| Formula | Space group | System | Functional | Volume [Å³/atom] | experiment |
|---|---|---|---|---|---|
| Ti3O | R-3c | - | r2SCAN | 13.6 | Ti3O (P-31c): volume 13.72 Å³/atom (diffraction) |
| ordered Ba1.5Ca0.5Mg | P4/mmm | - | r2SCAN | 46.3 | - |
| Cu-Ag compound Cu8Ag | I4/mmm | - | PET-OMat-S (machine-learned potential) | 12.5 | - |
| LaScC | Pmmn | - | optB88-vdW | 22.8 | - |
| MgHg6Se5Te2 | R3m | (0001) in-plane biaxial strain of -2.4% | PET-OMAD-S+D3(BJ) (machine-learned potential) | 28.4 | - |
| Ru-Ir-Zn-Pd compound RuIr2Zn6Pd3 | Cmmm | - | PBEsol | 13.5 | - |
| SnGe4 | Imma | -1.2% biaxial strain in the (100) plane | r2SCAN | 24.8 | - |
| Hf2ZrSSe5 | Cm | - | rVV10 | 25.4 | - |
| ordered GaTe0.5Se0.5 | R3m | (0001) in-plane biaxial strain of +1.5% | HSE06+D3 | 28.6 | - |
| BaMgPH | P63mc | -1% biaxial strain in the (0001) plane | HSE06 | 22.7 | - |
| La-Zn-Ga compound La3Zn2Ga | P4/mmm | - | HSE06 | 27.0 | - |
| nickel oxide | R-3m | ε_[11-20] = -2.25%, uniaxial | LDA | 8.4 | unstrained NiO (Fm-3m): volume 9.11 Å³/atom (diffraction) |